DFT results

| Formula | Space group | System | experiment | Method | Remark | Vacuum work function [eV] |
|---|---|---|---|---|---|---|
| bcc Fe | Im-3m | (111) surface, 9.8 Å film | work function = 4.81 eV ((111) face) | LDA | - | 3.86 |
| Pb4SnSe5(11-20) | R-3m, #166 | 6.4 Å film | - | PBE | - | 4.13 |
| WRuO4(010) | Cmmm, #65 | 10.3 Å film | - | PBEsol | - | 5.27 |
| Ti2AgCu(110) | P4mm, #99 | 4.5 Å film | - | PBEsol | - | 4.25 |
| V2RuCoGe2(100) | Pmn2_1, #31 | 5.7 Å film | - | LDA | - | 4.56 |
| HfTiVN3(11-20) | P3m1, #156 | 9.2 Å film | - | r2SCAN+rVV10 | doubtful | 3.27 |
| TiVGe2Si2(100) | C2, #5 | 8.3 Å film | - | LDA | - | 4.51 |
| Hf3Co2Ge3(001) | Cmcm, #63 | 19.7 Å film | - | r2SCAN | - | 4.57 |
| Ag | Fm-3m | (111) surface, 16.8 Å film | work function = 4.72 eV (fcc, (111) face, photoelectric measurement) | LDA | - | 4.93 |
| PdNiGeSi(100) | Pmn2_1, #31 | 5.1 Å film | - | PBE | - | 4.46 |
| CoNiSi4(101) | P4/mmm, #123 | 12.3 Å film | - | PBE | - | 4.81 |
| BiSbTa2Se8 | - | atomically thin sheet | - | r2SCAN | - | 5.64 |
| TiNbAlC(11-20) | P-6m2, #187 | 6.1 Å film | - | PBE | - | 3.36 |
| PdAl | - | (001) film, about 7 Å thick | - | PBE | - | 4.43 |
| Ta2VC3(10-10) | P-3m1, #164 | 5.4 Å film | - | vdW-DF-C09 | - | 4.08 |
| NbW2Mo2 | Fmmm | (010) surface, 9.0 Å film | - | PBEsol | - | 4.64 |